Q: What does MACE-MPA-0 (machine-learned potential) give for GaCuNb4 (I422)?
A: The single-crystal elastic constant C44 is 58.44 GPa, the Hill-averaged Poisson ratio is 0.354, the polycrystalline longitudinal sound velocity is 5.240 km/s, the polycrystalline shear wave velocity is 2.488 km/s and the θ_D from the mean sound velocity is 325.2 K.

Task: estimate the DFT-r2SCAN result for AlGa3NAs3 (Pmm2) (keeping the Ga3AlNP3 lattice).
Answer: mean distance to the closest neighbouring atom 2.231 angstrom and mean As-site bond distance (CN = 4) 2.343 angstrom

Q: What does MACE-MPA-0 (machine-learned potential) give for TiCu2Ag2Se4 (I-42m)?
A: The single-crystal elastic constant C44 is 12.69 GPa, the Hill-averaged Poisson ratio is 0.347, the polycrystalline longitudinal sound velocity is 3.514 km/s, the polycrystalline shear wave velocity is 1.700 km/s and the θ_D from the mean sound velocity is 199.5 K.

Q: What does DFT-PBEsol give for Al4PAs2Sb (P-4m2)?
A: The θ_D from the mean sound velocity is 370.7 K.

Task: estimate the DFT (LDA) result for zinc blende Si0.5Ge0.5 (F-43m) (+2% equibiaxial strain in (110), other strain components zero).
Answer: E_strain 10.48 meV/atom and average in-plane stress (σ_xx + σ_yy)/2 (tensile > 0) 3.866 GPa

Q: What does r2SCAN+D4 give for Ca2SF2 (I4/mmm)?
A: The atomic volume is 16 Å3/atom.

Task: estimate the DFT-PBEsol result for LiSc2TaO6 (R3).
Answer: Hill-averaged shear modulus G_H 63.41 GPa, isotropic Young's modulus in the Voigt–Reuss–Hill (VRH) scheme 160.8 GPa, single-crystal elastic constant C11 241.0 GPa, single-crystal elastic constant C12 107.0 GPa and single-crystal elastic constant C13 52.46 GPa

Q: What does MACE-MPA-0 (machine-learned potential) give for MnFeCo6B4 (Amm2)?
A: The atomic volume is 9 Å3/atom.

Q: What does DFT-PBEsol give for ordered Hg0.5Mg0.5Se (Pmc21)?
A: The softest optical mode frequency at q = 0 (negative if unstable) is 20.39 1/cm.

Q: What does DFT-HSE06 give for ordered In0.8Ga0.2N (C2/m) (keeping the Sc4GaN5 lattice)?
A: The calculated band gap is 2.0 eV.
In the lab, In0.8Ga0.2N (alloy, P63mc) shows a band gap of 0.98 eV (film, 10 K, photoluminescence).

Q: What does DFT-r2SCAN give for TiRaO3 (Pm-3m) (remark: doubtful: two programs disagree under PBEsol)?
A: The formation energy from the elements is -3.3 eV per atom.

Q: What does DFT (LDA) give for NiAg (Pm-3m)?
A: The formation energy from the elements is 0.3 eV per atom.

Task: estimate the SevenNet-0 (machine-learned potential) result for Ga2Ag2LaSr (P-3m1).
Answer: single-crystal elastic constant C44 13.51 GPa, Hill-averaged Poisson ratio 0.340, polycrystalline longitudinal sound velocity 3.177 km/s, polycrystalline shear wave velocity 1.565 km/s and θ_D from the mean sound velocity 177.2 K

Task: estimate the DFT-PBEsol result for Ga2FeMn (Fm-3m).
Answer: single-crystal elastic constant C12 162.3 GPa, single-crystal elastic constant C44 96.19 GPa, maximum spin magnetic moment on a single atom 2.268 μ_B and Hill-averaged Poisson ratio 0.386

Task: estimate the DFT-PBEsol result for WScMgCaO6 (Cm).
Answer: DOS within ~0.2 eV of E_F 0.432 states/eV per atom

Q: What does AM05 give for ordered PbZn1.5Cd0.5O3 (C2)?
A: The calculated smallest valence-to-conduction band gap at the same k-point is 1.668 eV.

Q: What does DFT-PBEsol give for HgCaI2 (R-3m)?
A: The CBM effective mass is 0.85 m0.

Task: estimate the sX-LDA result for zirconium monotelluride (I41md).
Answer: calculated band gap 0.0 eV

Task: estimate the DFT-HSE06 result for ScGe2 (Cmcm).
Answer: formation energy from the elements -0.6 eV per atom

Task: estimate the rVV10 result for YFI2 (P63/mmc) (+3% biaxial strain in the (11-20) plane, other dimensions held).
Answer: softest optical mode frequency at q = 0 (negative if unstable) 11.18 1/cm

Task: estimate the rVV10 result for AsSBr (P-1).
Answer: calculated smallest valence-to-conduction band gap at the same k-point 1.492 eV

Task: estimate the DFT (LDA) result for Ge2SnS3Se3 (P3m1) (remark: doubtful: it includes the strain energy of another functional's geometry).
Answer: formation energy from the elements -0.3 eV per atom

Q: What does DFT-PBEsol give for NbTiO4 (Cmmm)?
A: The DOS within ~0.4 eV of E_F is 0.514 states/eV per atom and the max. Γ phonon freq. (computed cell) is 660.5 1/cm.

Q: What does DFT-HSE06 give for ZnMoO4 (P21/c) (-1.5% biaxial strain in the (001) plane)?
A: The calculated band gap is 5.8 eV.
As measured, unstrained ZnMoO4 (P2/c) has a band gap of 3.17 eV (powder, diffuse reflectance).

Task: estimate the DFT-HSE06 result for Hf2N2S (Immm).
Answer: calculated band gap 3.2 eV

Q: What does DFT-PBEsol give for MgLu2RhO6 (R-3)?
A: The polycrystalline shear wave velocity is 2.647 km/s and the θ_D from the mean sound velocity is 390.6 K.

Task: estimate the PBEsol+D3(BJ) result for Ga3P2Sb (P3m1).
Answer: atomic volume 22 Å3/atom

Q: What does MACE-MPA-0 (machine-learned potential) give for Ga2CuTi2Zr (I4/mmm) (remark: without LO-TO splitting)?
A: The maximum zone-center phonon frequency (no LO-TO splitting) is 237 1/cm.

Task: estimate the DFT-HSE06 result for lithium niobate-type zinc metagermanate (+1.8% shear deformation between [1-100] and [11-20]).
Answer: calculated band gap 3.7 eV

Task: estimate the PET-OMat-S (machine-learned potential) result for Cu2ZrP2 (P-3m1) (+4.5% uniaxial strain along [0001], other dimensions held).
Answer: E_strain 17.61 meV/atom and uniaxial tensile stress (negative in compression) 7.802 GPa

Task: estimate the rVV10 result for gallium(II) sulfide (R-3m) (+0.75% shear deformation between [11-20] and [0001]) (remark: without LO-TO splitting).
Answer: maximum zone-center phonon frequency (no LO-TO splitting) 343 1/cm
As measured, GaS (3R rhombohedral R-3m) has a highest zone-centre phonon of 362 cm⁻¹ (film, Raman).

Q: What does HSEsol+SOC give for CuPdCa2P2 (P-6m2)?
A: The calculated band gap is 0.0 eV.